DFT results

Q: What does r²SCAN+rVV10 give for GeP3 in R-3m?
A: The volume is 17.8 Å3/atom.
When it is measured, the volume is 17.81 Å³/atom (diffraction).

Task: estimate the r²SCAN result for the H interstitial (H_i) in hexagonal SnFe3.
Answer: H–host binding energy for a single guest atom -0.13 eV, partial atomic volume of a single added H atom 1.3 Å³, change in total magnetic moment of the cell on adding one H atom -0.30 μB and decrease in total magnetic moment on adding one H atom 0.30 μB

Q: What does r²SCAN give for the Ti10ON10(001) surface in P4/mmm?
A: The surface formation energy is 0.88 J m⁻².

Task: estimate the r²SCAN result for VNa3O4 in Imma.
Answer: mass density 2.51 g/cm^3, E_hull (compound itself excluded from the hull) 39 meV per atom and cohesive energy 4.71 eV per atom
In the lab, VNa3O4 (cubic) shows a density of 2.722 g/cm³.

Q: What does r²SCAN+rVV10 give for In2ZnS4 in I-4?
A: The magnetization M is 0.00 Bohr magnetons per atom.

Q: What does the study of doping limits (r²SCAN, against HSE06's band edges) give for Sn7Zr3O20 in P2/m?
A: The n-type pinning energy below the CBM is -1.29 eV.

Q: What does the study of a defect (r²SCAN, against HSE06's band edges) give for the F interstitial (F_i) in NbAlBaRaO6 in F-43m?
A: The E_f(defect) at EF = (EV + EC)/2 for the most favorable chemical potentials is 3.98 eV and the F_i formation energy (EF at midgap, elemental F reference) is 0.05 eV.

Task: estimate the r²SCAN result for Ta4Ca3O12F2 in R-3m.
Answer: enthalpy of formation -3.41 eV per atom